Simulation summary

trigonal Al2GaN3 (P3m1, No. 156) by DD-r2SCANH => calculated band gap 5.0 eV [expt.: Al2GaN3 (alloy, P63mc): band gap = 4.87 eV (film, optical transmittance and reflectance)]
tetragonal FH2Na3 (I4/mmm, No. 139) by rVV10 => calculated band gap 3.8 eV
ceria (CeO2) (Fm-3m, No. 225), under +3% shear between [001] and [110] by r2SCANh => calculated band gap 3.1 eV [expt.: unstrained CeO2 (fluorite, Fm-3m): band gap = 3.23 eV (diffuse reflectance)]
tetragonal Co2GeNiSi2 (P4mm, No. 99) by DFT (LDA) => calculated band gap 0.0 eV
BaSrCa2Au4Zn4 (C2/m) by DFT-HSE06 => calculated band gap 0.0 eV
monoclinic Ge3S2Sn2Te3 (Cm, No. 8) by DFT-PBEsol => calculated band gap 0.3 eV
hexagonal AgLiNaSb (P6_3mc, No. 186), +1% (0001) biaxial strain by DFT-HSE06 => calculated band gap 0.4 eV
HfCu2Al (P63/mmc) by DFT-HSE06 => calculated band gap 0.0 eV
rhombohedral MgSeTe4Zn4 (R3m, No. 160), pressure: 1 GPa by PBEsol+U => calculated band gap 1.0 eV
monoclinic S3Se3SnW2 (Cm, No. 8), +1.6% (001) biaxial strain by HSE06+D3(BJ) => calculated band gap 0.8 eV
monoclinic Mg2PSb3Si2 (C2, No. 5) by DFT (LDA) => calculated band gap 0.9 eV
Ga4PSb3 (Cm), -2.4% biaxial strain in the (001) plane, other dimensions held by DFT (LDA) => calculated band gap 0.0 eV
orthorhombic AgInSSe (I2_12_12_1, No. 24) by GW (G0W0@r2SCAN) => calculated band gap 1.1 eV
trigonal CaS4Se2Zn5 (P3m1, No. 156) by r2SCAN+rVV10 => calculated band gap 1.9 eV
rhombohedral Sc2Se2Te (R-3m, No. 166) by r2SCAN+SOC => calculated band gap 1.1 eV
Fr5CuO2Po (P4/mmm), +1.5% uniaxial strain along [110], other dimensions held by DFT-HSE06 => calculated band gap 1.3 eV
rhombohedral CdSSeZn (R3m, No. 160) by ωB97X => calculated band gap 6.5 eV [expt.: Cd0.5Zn0.5S0.5Se0.5 (wurtzite, P63mc): band gap = 2.43 eV (film, 300 K, optical transmission)]
tetragonal FrO4Rb2Ta (I-42m, No. 121), -1% (001) biaxial strain by DFT-PBEsol => calculated band gap 3.4 eV
monoclinic BF5LiNa (C2/c, No. 15) by GW (G0W0@r2SCAN) => calculated band gap 12.0 eV
rhombohedral C7Ge5Ti2 (R3m, No. 160), +2.4% (0001) biaxial strain by r2SCAN+D3(BJ)-ATM => calculated band gap 1.2 eV
trigonal Ba3O2S (P-3m1, No. 164) by B1WC => calculated band gap 3.0 eV
KClF6 (R-3), +0.75% uniaxial strain along [11-20] by HISS => calculated band gap 4.9 eV
monoclinic BaCd2O5Sr2 (C2/m, No. 12) by DFT-HSE06 => calculated band gap 3.2 eV
rhombohedral Br2IRb (R-3m, No. 166) by DFT-HSE06 => calculated band gap 3.0 eV
orthorhombic CoNiW2 (Pmm2, No. 25), keeping the W2RuNi lattice by DFT-HSE06 => calculated band gap 0.0 eV
Ba3As2Bi (P-62m) by B1WC => calculated band gap 0.8 eV
tetragonal O3PbTi (P4mm, No. 99) by SCAN => calculated band gap 2.1 eV
Mg2GaBiO6 (R3), -4.5% biaxial strain in the (10-10) plane, other dimensions held by GW (G0W0@HSE06) => calculated band gap 4.1 eV
trigonal Se2Sr3Te (P-3m1, No. 164) by DFT-PBEsol => calculated band gap 1.6 eV
C15b Laves phase Cu4MgSn, +2% (001) biaxial strain by HSEsol => calculated band gap 0.0 eV
orthorhombic AlMnSn (Pnma, No. 62), +1.6% (001) biaxial strain by vdW-DF3-opt2 => calculated band gap 0.3 eV
tetragonal LuMgNO (P4/mmm, No. 123), +2% (110) biaxial strain by DFT-r2SCAN => calculated band gap 1.3 eV